Computed values

WGe2 [P6222] / BEEF-vdW / calculated E<sub>g</sub> 0.0 eV
GeAs<sub>2</sub>Te<sub>4</sub> [No. 166], -0.5% biaxial strain parallel to (0001) / HSE06 / calculated E<sub>g</sub> 0.5 eV
MgSn2O3 [C2/m] / DSH / calculated E<sub>g</sub> 2.7 eV
Ba<sub>2</sub>LaIrO<sub>6</sub> [No. 12], -1% biaxial strain parallel to (001) / PBEsol / calculated E<sub>g</sub> 0.0 eV
Hf2ZnAl [P4/mmm] / HISS+SOC / calculated E<sub>g</sub> 0.0 eV
Hf<sub>2</sub>CoCu<sub>3</sub>Al<sub>2</sub> [No. 156], +1.6% uniaxial deformation along [11-20], cell otherwise fixed / HSE06 / calculated E<sub>g</sub> 0.0 eV
Co<sub>21</sub>Ga<sub>2</sub>B<sub>6</sub> [No. 225] / PBEsol / calculated E<sub>g</sub> 0.0 eV
CsNaBr<sub>2</sub> [No. 129] / HSE12s / calculated E<sub>g</sub> 5.1 eV
rhombohedral Ba₂LaRuO₆ [R3̄], +3% [0001] uniaxial strain / HSE06 / calculated E<sub>g</sub> 2.2 eV
Si<sub>4</sub>CN<sub>3</sub> [No. 65] / HSE06 / calculated E<sub>g</sub> 0.0 eV
Zr2RuSi3 [P63/mmc] / LDA / calculated E<sub>g</sub> 0.0 eV
C<sub>18</sub>H<sub>12</sub>N<sub>2</sub>S<sub>2</sub> [No. 2], at 2 gigapascals / HSEsol / calculated E<sub>g</sub> 0.7 eV
ScCu4As2 [P42/mnm] / HSE12s / calculated E<sub>g</sub> 0.0 eV
Sn<sub>2</sub>PtSe<sub>6</sub> [No. 12], +2% biaxial strain parallel to (001) / HSEsol / calculated E<sub>g</sub> 0.8 eV
GaAl<sub>3</sub>P<sub>2</sub>As<sub>2</sub> [No. 38] / DD-RSH-CAM / calculated E<sub>g</sub> 1.9 eV
CdHg2ZnTe4 [P-4m2] / HSE06 / calculated E<sub>g</sub> 0.8 eV
Y<sub>4</sub>PdCu<sub>2</sub>Zn [No. 166] / HSE06 / calculated E<sub>g</sub> 0.0 eV
C<sub>3</sub>H<sub>12</sub>GaN [No. 160], at 4 gigapascals / r²SCAN+D4 / calculated E<sub>g</sub> 5.8 eV
Hf<sub>2</sub>CrMn [No. 225], -3% uniaxial deformation along [111], cell otherwise fixed / PBEsol / calculated E<sub>g</sub> 0.0 eV
Ru3RhCo6 [P3m1], +4.5% uniaxial strain along [1-100] / PBEsol / calculated E<sub>g</sub> 0.0 eV
LaAlSi<sub>2</sub> [No. 164] / HSE06 / calculated E<sub>g</sub> 0.0 eV
C<sub>8</sub>H<sub>8</sub>N<sub>2</sub>O<sub>2</sub> [No. 15], at 3 gigapascals / r²SCAN+rVV10 / calculated E<sub>g</sub> 2.5 eV
Al4P3As [R3m] / GW (G0W0 from r²SCAN) / calculated E<sub>g</sub> 2.1 eV
Sr2CuGaO3S [P4/nmm] / HSE06 / calculated E<sub>g</sub> 2.0 eV [experiment: band gap = 2.43 eV (powder, diffuse reflectance)]
SeO<sub>2</sub>Cl<sub>2</sub> [No. 43], at 4 gigapascals / BLYP+D3(BJ) (remark: doubtful: it relaxed to a cell whose proportions differ from the given one's by over 8%) / calculated E<sub>g</sub> 0.9 eV
CuNb2O6 [C2/m] / LDA+U (remark: not the ground state) / calculated E<sub>g</sub> 1.1 eV [experiment: CuNb2O6 (phase not stated): band gap = 1.9 eV (powder, p-type, solution combustion synthesis, calcined at 600 C)]
RuCoPbO<sub>6</sub> [No. 149] / r2SCAN / calculated E<sub>g</sub> 0.0 eV
Hf<sub>2</sub>ZrN [No. 65] / HSE06 / calculated E<sub>g</sub> 0.0 eV
La3YAu4Sn4 [C2/m] / HSE06 / calculated E<sub>g</sub> 0.0 eV
C5H5NS3 [P-1] / HSE06+D3(BJ) / calculated E<sub>g</sub> 2.7 eV
LaPtGeSi [No. 63] / optB88-vdW / calculated E<sub>g</sub> 0.0 eV
CrIn₂TeO₈ [Cmmm] / HSE06 / calculated E<sub>g</sub> 2.0 eV